Calculated properties

When BiAl3O6 (R3) is calculated with LDA, the average volume per atom is 10 Å³ per atom.

We ran MACE-MPA-0 (machine-learned potential) on Hf2NbO6 (P-3m1) (+1.5% biaxial strain in the (0001) plane) and found that its average volume per atom is 11 Å³ per atom.

We ran PBEsol on ordered Si1.5Ge0.5C (I-4m2) and found that its average volume per atom is 13 Å³ per atom.

We ran PBE on VPd3 (Fmmm) and found that its average volume per atom is 15 Å³ per atom. Experimentally, VPd3 (I4/mmm) has a volume of 14.34 Å³/atom (diffraction).

When MgPbS2 (Pmmn) (under uniaxial strain of -1% in the [100] direction) is calculated with PBEsol, the average volume per atom is 22 Å³ per atom.

When CuZnTlSb2 (Pmmm) is calculated with PBE, the average volume per atom is 26 Å³ per atom.

We ran MACE-MPA-0 (machine-learned potential) on HfSi5C3Ge3 (P3m1) and found that its average volume per atom is 15 Å³ per atom.

We ran PBE+U on Eu3RhZn10 (Pmmm) and found that its average volume per atom is 22 Å³ per atom.